First-principles data

InPS4 [I-4], structure relaxed at the r²SCAN level by CAM-B3LYP -> calculated smallest direct gap 6.44 eV; vs measured: band gap = 3.44 eV
otavite (CdCO3) [R-3c] by LAK -> E_f -1.60 eV per atom; vs measured: formation enthalpy = -747 kJ/mol (G0_1, 298 K)
wurtzite-derived Zn2PN3 by revPBE -> calculated smallest direct gap 3.12 eV
rock-salt CaS [Fm-3m] by HSEsol -> calculated smallest direct gap 4.17 eV; vs measured: smallest direct gap = 5.3 eV
rock-salt PbS by HSE06+D3 -> C33 164 GPa, C44 20.7 GPa, C66 20.7 GPa; vs measured: C44 = 23 GPa (300 K)
KBO2 [R-3c] by DFT (r2SCAN) -> E_f -2.47 eV per atom; vs measured: formation enthalpy = -981.6 kJ/mol (298.15 K)
zinc-blende ZnSe [F-43m] by PET-MAD, Reuss's bound at 300 K, on a structure that the potential relaxed and DFT didn't -> incompressibility 59 GPa; vs measured: bulk modulus = 61.8 GPa
paraelectric SbSI by PBE+D3 -> high-frequency dielectric constant 10.9; vs measured: SbSI (phase not stated): electronic permittivity = 10 (along c, 295 K)
SiI4 [Pa-3] by MS2 -> lattice constant a 12.511 Å; vs measured: a = 11.9 Å (cubic, DI_1 type, single crystal)
chalcopyrite CuAlS2 [I-42d] by rev-vdW-DF2 -> incompressibility 84 GPa; vs measured: bulk modulus = 94 GPa (chalcopyrite)
zinc-blende AlAs [F-43m] by B3LYP -> highest vibrational frequency at Γ including longitudinal-transverse optical splitting 393 cm-1, ω_LO(Γ) 393 cm-1; vs measured: zone-centre LO phonon = 403.7 cm⁻¹ (zincblende, 300 K)
chalcopyrite ZnSiP2 by B3LYP -> E_f -0.41 eV per atom; vs measured: formation enthalpy = -123.9 kJ/mol